First-principles data

1. orthorhombic MgCuOS (space group Pmmm, #47): DFT (PBE) average vF 4.812 10⁵ m/s
2. cubic LaFeSe₃ (space group Pm3̄m, #221): DFT (PBE) net magnetization 0.6 μB per atom
3. orthorhombic SbB₃N₄ (space group Imm2, #44): GFN1-xTB (tight binding) D(E) averaged from about 0.2 eV below to about 0.2 eV above EF 0.324 states/eV per atom
4. tetragonal HfSnS₄ (space group I4̄m2, #119): PET-OMAD-S (machine-learned potential) cell volume per atom 25 Å³/atom
5. anatase titanium dioxide, ε_biax = +3% in the (001) plane, all other strains zero: rigid-ion Morse (force field) ΔE vs. the undeformed cell 28.15 meV per atom, direction-averaged in-plane stress σip (positive for tension) 12.00 GPa
6. monoclinic VZr₄Ti₃Si₈ (space group Pm, #6): DFT (PBE) V-site bond length averaged over the 7 nearest neighbours 2.648 angstrom
7. rock-salt barium sulfide (space group Fm3̄m, #225), uniaxial [110] strain of -1%: B3LYP calculated energy gap 3.6 eV; vs lab value: unstrained BaS (Fm-3m): band gap 3.81 eV (an indirect gap, at an unstated temperature)
8. cubic CoFe (space group Pm3̄m, #221), uniaxial [111] strain of +2%: DFT-LDA D(E) averaged from about 0.2 eV below to about 0.2 eV above EF 0.838 states/eV per atom, spin polarization P close to the Fermi level -67.82 %, largest atomic spin magnetic moment 2.578 μB, ΔE vs. the undeformed cell 4.418 meV per atom, stress along the uniaxial loading direction (positive for tension) 7.112 GPa; vs lab value: unstrained CoFe (ordered CsCl type, Pm-3m): ordered moment 3.05 μB (for Fe, approximate)
9. trigonal Cd₃HgTe₄ (space group P3m1, #156), under biaxial strain of +0.5% in the (0001) plane: Stillinger-Weber (force field) ΔE vs. the undeformed cell 0.412 meV per atom, direction-averaged in-plane stress σip (positive for tension) 0.386 GPa
10. tetragonal IrNiCuAl (space group P4mm, #99): MACE-MPA-0 (machine-learned potential) (remark: doubtful: it relaxed to a cell whose proportions differ from the given one's by over 8%) heat of formation -0.2 eV/atom
11. anti-Ruddlesden–Popper Ca₄As₂O (space group I4/mmm, #139): r2SCAN+rVV10 K0 64 GPa
12. wurtzite GaAs (space group P63mc), -2.25% uniaxial strain along [11-20], other dimensions held: r2SCAN meta-GGA hole effective mass (harmonic mean over directions) 0.154 m₀, ΔE vs. the undeformed cell 5.414 meV per atom, stress along the uniaxial loading direction (positive for tension) -3.415 GPa; vs lab value: unstrained GaAs (F-43m): hole mass 0.45 m_e (valence band mass)